Simulation summary

| compound | space group | functional | threshold energy for strong absorption (10 per micrometer) [eV] | reflectance R at λ = 589 nm [%] | refractive index n (λ = 589 nm) | k (589 nm) | refractive index n (λ = 193 nm) | k (193 nm) | measured |
|---|---|---|---|---|---|---|---|---|---|
| orthorhombic chromium disulfide | Fmm2, No. 42 | r2SCAN+D3(BJ) | 1.135 | 46.57 | 4.441 | 1.908 | 0.819 | 1.840 | - |
| tetragonal MgSn<sub>2</sub>Zn<sub>3</sub>O<sub>6</sub> | P4mm, No. 99 | rev-vdW-DF2 | 2.438 | 21.37 | 2.687 | 0.271 | 1.696 | 1.323 | - |
| CdSnSSe | P63mc | rev-vdW-DF2 | 1.568 | 29.27 | 3.122 | 0.816 | 1.479 | 2.052 | - |
| cubic lithium phosphate | P-43m, No. 215 | r2SCAN | 7.713 | 5.188 | 1.590 | 0.000 | 1.764 | 0.000 | Li3PO4 (Pmn21): refractive index = 1.557 (at 589 nm, middle principal value, optical mineralogy) |